Simulation summary

- Al2NP in P3m1, (11-20) surface, 7.0 Å film: DFT-HSE06 E_vac − E_VBM 5.81 eV
- (110) zinc-blende SiGe surface in F-43m, #216, 11.8 Å film, hydrogen-capped: DFT-r2SCAN E_vac − E_CBM 3.37 eV
- CdHgSTe in P3m1, (11-20) surface, 6.6 Å film: DFT-PBE E_vac − E_CBM 4.13 eV
- (010) TiGeO4 surface in Cmmm, #65, 12.9 Å film: WC E_vac − E_CBM 6.43 eV
- Zr2GeSi3 in C2/m, #12: DFT-PBE density of electronic states g(E) within roughly 0.4 eV on either side of the Fermi level 0.265 states/eV per atom
- NiNbO4 in P2/c, #13: r2SCAN+rVV10 max. atomic spin moment ms 0.890 μB
- CoPtNi in P2/m, (001) surface, 12.8 Å film: vdW-DF-cx net spin moment 0.97 μ_B/atom
- SnSi11 in Cm, #8: DFT-r2SCAN a-axis length 20.33 Å, b-axis length 3.909 Å, cell length c 6.780 Å, ∠(a, c) of the conventional cell 109.4 degrees
- PtTe in P63/mmc, (10-10) surface, 11.0 Å film: DFT-PBE (remark: doubtful: it includes the strain energy of another functional's geometry) surface energy γ 0.31 J m-2
- K2CaC2O6 in R-3m: DFT-PBE a-axis length 5.431 Å, cell length c 18.56 Å; vs lab value: a = 5.387, c = 18.16 Å (diffraction)
- (111) Mg3P2 surface in Pn-3m, #224, 10.4 Å film: DFT-r2SCAN surface energy γ 0.49 J m-2
- TaNbC2 in P-6m2, #187: DFT-r2SCAN (remark: doubtful) density of electronic states g(E) within roughly 0.4 eV on either side of the Fermi level 0.368 states/eV per atom